DFT results

PET-OMAD-S (machine-learned potential) gives CuGaSTe (I212121) (-1.6% biaxial strain in the (010) plane) a volume of 22.0 Å³/atom.

GGA-PBE gives A-type Y<sub>2</sub>O<sub>3</sub> (biaxially strained by +0.5% in the (0001) plane) a strain normal to the (0001) plane of -0.538 %.

GGA-PBE predicts that KCo<sub>2</sub>In<sub>9</sub> (#191) (external pressure of 2 GPa) has a density of states within about 0.4 eV of the Fermi level of 0.338 states/eV per atom.

r²SCAN gives GePbCSn (#156) (biaxially strained by +3% in the (0001) plane) a density of states within about 0.2 eV of the Fermi level of 0.182 states/eV per atom.

GGA-PBE gives MoNi (#123) an elastic constant C13 of 195.8 GPa, an elastic constant C33 of 289.9 GPa, an elastic constant C44 of 139.3 GPa, a Poisson's ratio (Hill average) of 0.335, a longitudinal speed of sound in a polycrystal of 6.014 km/s and a transverse speed of sound in a polycrystal of 2.997 km/s.

PET-OMAD-S (machine-learned potential) predicts that AuIn<sub>3</sub>As<sub>2</sub>Se<sub>2</sub> (#115) has an energy of formation of -0.22 eV/atom.

DFT-LDA predicts that Sr<sub>2</sub>HfTaO<sub>6</sub> (#12) has a lowest optical phonon at the zone centre (negative if imaginary) of 64.92 cm⁻¹.

optB88-vdW gives AsAl<sub>2</sub>BN<sub>4</sub> (#8) a mean electron mass of 1.14 m_e.

GGA-PBE predicts that monoclinic Ga<sub>2</sub>O<sub>3</sub> (biaxially strained by +2% in the (001) plane) has a volume of 11.3 Å³/atom. Measurements on unstrained Ga2O3 (C2/m) find a volume of 10.44 Å³/atom (273 K, diffraction).

GGA-PBEsol gives CeRu2Si2 (I4/mmm, No. 139) (-0.5% (001) biaxial strain) a volume of 16.5 Å³/atom. When unstrained CeRu2Si2 (I4/mmm) is measured, the volume is 17.15 Å³/atom (diffraction).

PBEsol+D3(BJ) predicts that L12-ordered Au<sub>3</sub>Cu ((001) in-plane biaxial strain of +1.5%, no out-of-plane cell relaxation) has a calculated band gap of 0.00 eV. In the lab, unstrained Au3Cu (ordered L1_2, Pm-3m) shows a band gap of 0 eV (metallic, no gap).

GGA-PBEsol gives Sr<sub>2</sub>MnVO<sub>6</sub> (#25) (fixed Ba<sub>2</sub>MnVO<sub>6</sub> cell) a mean distance to the nearest neighbour of 2.040 Å and a mean distance from the Sr site to its 12 nearest neighbours of 2.778 Å.

PET-OMAD-S (machine-learned potential) predicts that a two-dimensional crystal of Sn<sub>2</sub>GeMgO<sub>4</sub> (ε = +1.6% along the shortest lattice translation, zero transverse strain) has an energy relative to the unstrained cell of 1.565 meV/atom and a uniaxial stress, positive in tension of 0.871 N/m.

rev-vdW-DF2 predicts that SnPbO2 (Cmc21) (+3% biaxial strain in the (001) plane) has an energy relative to the unstrained cell of 8.615 meV/atom and a mean in-plane stress, positive in tension of 2.564 GPa.

r²SCAN gives MgCd<sub>2</sub>ZnS<sub>4</sub> (#156) (+1% uniaxial strain parallel to [1-100]) a mean transverse strain of -0.337 %.

PET-MAD-S 1.6 (machine-learned potential) predicts that zincblende MgSe has an elastic Debye temperature of 259.8 K.

PET-OMat-S (machine-learned potential) gives ZrNb<sub>2</sub>TiSi<sub>4</sub> (#25) (external pressure of 5 GPa) (remark: doubtful: this method may have relaxed the cell to another structure than the given one) a volume of 15.8 Å³/atom.

PET-OMat-S (machine-learned potential) gives Pd3NiGeSi3 (Pm) a shear modulus (Hill average) of 49.07 GPa and a Young's modulus (Hill average) of 131.7 GPa.

revPBE+D3(BJ) gives SrAl<sub>4</sub> (#139) (+1.5% uniaxial strain parallel to [001]) a calculated band gap of 0.00 eV.

PET-OMat-S (machine-learned potential) predicts that Ti<sub>3</sub>TaAl<sub>8</sub> (#44) has an energy of formation of -0.39 eV/atom.

HSE predicts that orthorhombic LaScO<sub>3</sub> (+4.5% axial strain along [100] at fixed cross-section) has a calculated band gap of 5.71 eV. When unstrained LaScO3 (Pnma) is measured, the band gap is 6.0 eV (onset of optical conductivity).

GFN1-xTB (tight binding) predicts that AlB<sub>3</sub>N<sub>4</sub> (#44) (remark: doubtful: it relaxed to a cell whose proportions differ from the given one's by over 8%) has a hole mass (harmonic mean over directions) of 1.353 m_e.

GGA-PBEsol predicts that LaNi<sub>2</sub>Ge<sub>2</sub> (#139) (+0.5% uniaxial strain parallel to [001]) has a lattice constant a of 4.147 Å, a lattice constant c of 9.834 Å, a density of 7.886 g/cm³, a mean distance to the nearest neighbour of 2.534 Å, a shortest distance from Ni to its first shell of neighbours of 2.363 Å and a longest distance from Ni to its first shell of neighbours of 2.363 Å. Experiment gives unstrained LaNi2Ge2 (CeAl2Ga2 type, I4/mmm) a = 4.187, c = 9.918 Å.

GGA-PBE predicts that β-Y<sub>2</sub>Si<sub>2</sub>O<sub>7</sub> (#12) has a calculated band gap of 5.01 eV.